DFT results

Q: What does DFT-r2SCAN give for the (001) surface of monoclinic CsSnCl3 in P21/c (23.0 Å film)?
A: The valence band maximum below the vacuum level is 6.0 eV.
In the lab, CsSnCl3 (Pm-3m) shows an ionisation energy of 6.44 eV (film, UPS aligned with DFT DOS).

Task: estimate the DFT-r2SCAN result for InAl3As4(11-20) surface in P3m1, trigonal (slab thickness = 4.1 Å).
Answer: valence band maximum below the vacuum level 5.9 eV

Task: estimate the r2SCAN+D3(BJ) result for a sheet of VPt4S3Se7 in Cm, monoclinic (1-layer slab) (remark: doubtful).
Answer: valence band maximum below the vacuum level 5.4 eV

Task: estimate the HSE12s result for Ca5S4Se(0 1 0) surface in C2/m, monoclinic (slab thickness = 6.0 Å).
Answer: valence band maximum below the vacuum level 4.6 eV

Q: What does DFT-HSE06 give for K2CdCl4(1 0 0) surface in C2/m, monoclinic (slab thickness = 11.5 Å)?
A: The valence band maximum below the vacuum level is 7.1 eV.

Task: estimate the HSE12s result for BaTiH4(11-20) surface in R-3m, rhombohedral (slab thickness = 5.2 Å).
Answer: valence band maximum below the vacuum level 1.6 eV

Task: estimate the DFT-r2SCAN result for the (110) surface of BaRuCoO5 in C2/c (10.4 Å film) (remark: doubtful).
Answer: valence band maximum below the vacuum level 4.1 eV

Q: What does DFT-r2SCAN give for YScCS(11-20) surface in P63mc, hexagonal (slab thickness = 3.5 Å)?
A: The valence band maximum below the vacuum level is 3.7 eV.

Task: estimate the HLE16 result for ZnO(0 0 1) surface in Pnma, orthorhombic (slab thickness = 7.8 Å).
Answer: valence band maximum below the vacuum level 7.0 eV
In experiments on ZnO (P63mc), the ionisation energy is 7.3 eV (n-type, photoelectric emission).

Q: What does DFT-r2SCAN give for Zn4SSe2Te(11-20) surface in R3m, rhombohedral (slab thickness = 6.0 Å)?
A: The valence band maximum below the vacuum level is 5.8 eV.

Task: estimate the r2SCAN+D3(BJ) result for a sheet of ZrSnS2Se2 in C2/m (2 layers).
Answer: valence band maximum below the vacuum level 6.5 eV

Task: estimate the DFT (LDA) result for the (110) surface of B2CS in I-42d (8.8 Å film).
Answer: valence band maximum below the vacuum level 5.3 eV